DFT results

crystal  space group  system  method  remark  top zone-centre optical mode [cm^-1]  experiment
Cu2PtNb  P4/mmm, no. 123  -  DFT (r2SCAN)  without LO-TO splitting  211  -
AlBP2  R3m, no. 160  P = 4 GPa  DFT (PBEsol)  without LO-TO splitting  725  -
SnPb4S3Se2  I4mm, no. 107  -  DFT (r2SCAN)  without LO-TO splitting  221  -
MnLiCsTe2  I-4m2, no. 119  -1.6% isotropic strain within the (001) plane  hybrid DFT (HSE06)  not the ground state; without LO-TO splitting  316  -
Al2Ga3In2As7  R3m, no. 160  -  DFT (PBEsol)  without LO-TO splitting  366  -
CaC2  P42/mnm  -  BEEF-vdW  without LO-TO splitting  1897  CaC2 (I4/mmm): highest zone-centre phonon 1864 cm⁻¹ (powder, Raman at room temperature)
Cr2LaSi2C  P4/mmm, no. 123  under uniaxial strain of -0.5% in the [001] direction  DFT (PBEsol)  without LO-TO splitting  547  -
WNb3Ta2  R-3m, no. 166  -  PET-OMat-S (machine-learned potential)  without LO-TO splitting  361  -